{"compound": "TiPdSi2", "space_group": "P21/m", "method": "PBEsol+SOC", "mean density of states in a window of roughly ±0.2 eV centred on E_F [states/eV per atom]": 0.334}
{"compound": "ZrGeO4", "space_group": "P-4m2", "method": "PBEsol", "cell volume per atom [Å^3/atom]": 10.6, "observed": "ZrGeO4 (I41/a): volume = 10.41 Å³/atom (diffraction)"}
{"compound": "CrB-type CaSi", "space_group": "Cmcm", "system": "P = 4 GPa", "method": "r²SCAN", "remark": "doubtful", "mean carrier speed at the Fermi energy [10⁵ m/s]": 3.682}
{"compound": "Fe3Ge", "space_group": "Pm-3m", "method": "PET-OMat-S (machine-learned potential)", "remark": "without LO-TO splitting", "highest-frequency Γ mode without LO–TO splitting [1/cm]": 283}
{"compound": "GaTe", "system": "sheet, +4% uniaxial strain in its plane, at right angles to a shortest lattice vector", "method": "r²SCAN", "EA [eV]": 3.37}
{"compound": "SiC", "space_group": "P63mc", "system": "+1% biaxial strain in the (0001) plane, other dimensions held", "method": "PBEsol", "m_e* [mₑ]": 0.48, "observed": "unstrained SiC (phase not stated): electron mass = 0.6 m_e (mean value)"}
{"compound": "Ni5Ga3", "space_group": "Cmmm", "method": "PBE", "cell volume per atom [Å^3/atom]": 12.0, "observed": "volume = 11.92 Å³/atom (diffraction)"}
{"compound": "Ag2InScO4", "space_group": "P-3m1", "method": "MACE-MPA-0 (machine-learned potential)", "bulk modulus B_0 [GPa]": 107}
{"compound": "ordered Sn0.5Ge0.5O2", "space_group": "P321", "system": "in the unit cell of SnSiO4", "method": "HSE06@PBE", "theoretical E_g (direct) [eV]": 4.098}
{"compound": "ScAl3O6", "space_group": "R3", "method": "MACE-MPA-0 (machine-learned potential)", "cell volume per atom [Å^3/atom]": 9.6}
{"compound": "SnSi6Ge7", "space_group": "C2", "system": "under biaxial strain of +0.5% in the (100) plane", "method": "mBJ", "theoretical band-gap energy [eV]": 1.04}
{"compound": "MgGeN2", "space_group": "R3m", "system": "under biaxial strain of -0.8% in the (0001) plane", "method": "PBE0@PBE", "theoretical E_g (direct) [eV]": 2.245, "observed": "MgGeN2 (Pna21): band gap = 4.28 eV (film, optical transmittance)"}